First-principles data

Task: estimate the r²SCAN result for AgIn2AlF6 in Fm-3m.
Answer: formation energy -2.51 eV per atom

Task: estimate the AM05 result for Hf2RuCu in Fm-3m.
Answer: density of states within about 0.2 eV of the Fermi level 0.727 states/eV per atom and mean Fermi velocity 3.861 10⁵ m/s

Task: estimate the LDA result for ScGaAl2N4 (scandium gallium aluminum nitride) in Pmm2.
Answer: mean electronic relative permittivity 5.635 and long-wavelength refractive index (mean over directions) 2.374

Task: estimate the HSE06 result for CuTlO2 (copper thallium oxide) in R-3m.
Answer: volume 15.1 Å³ per atom

Q: What does r2SCAN+rVV10 give for Ta6RuCo intermetallic in Pm-3?
A: The density of states within about 0.2 eV of the Fermi level is 0.620 states/eV per atom.

Q: What does SevenNet-l3i5 (machine-learned potential) give for AuIn2 intermetallic in I4/mcm (remark: doubtful: it relaxed to a cell whose proportions differ from the given one's by over 8%)?
A: The volume is 23.6 Å³ per atom.
As measured, AuIn2 (Fm-3m) has a volume of 22.91 Å³/atom (diffraction).

Q: What does MS-B86bl give for TaV2N3 (tantalum vanadium nitride) in R32?
A: The volume is 9.4 Å³ per atom.

Task: estimate the r2SCAN+rVV10 result for ilmenite-type nickel titanium oxide (uniaxial strain ∥ [1-100]: +4.5%) (remark: not the ground state).
Answer: largest spin moment on one atom 1.655 μB, energy relative to the unstrained cell 14.78 meV/atom and uniaxial stress, positive in tension 10.63 GPa
When unstrained NiTiO3 (R-3) is measured, the ordered moment is 2.25 μB (powder, for Ni, neutron diffraction).